compound; symmetry; measured; theory; volume [Å³/atom]
Ti2IrGe5; C222; -; PET-OMat-S (machine-learned potential); 16
1T-CoTe2; -; CoTe2 (Pnnm): volume = 21.60 Å³/atom (diffraction); DFT-PBEsol; 22
BaLa2S4; Fd-3m; -; DFT (r2SCAN); 34
In5NP4; Imm2; -; DFT (r2SCAN); 23
ordered SnSe0.6Te0.4; Immm; -; PET-OMat-S (machine-learned potential); 30
Rb2NaAgTiSe4; C222; -; r²SCAN+D3(BJ); 31
Lu2C3N6; C2/m; Lu2C3N6 (R32): volume = 15.16 Å³/atom (293 K, diffraction); DFT (r2SCAN); 12
LaPt2Zn2; P4/mmm; -; MS2; 19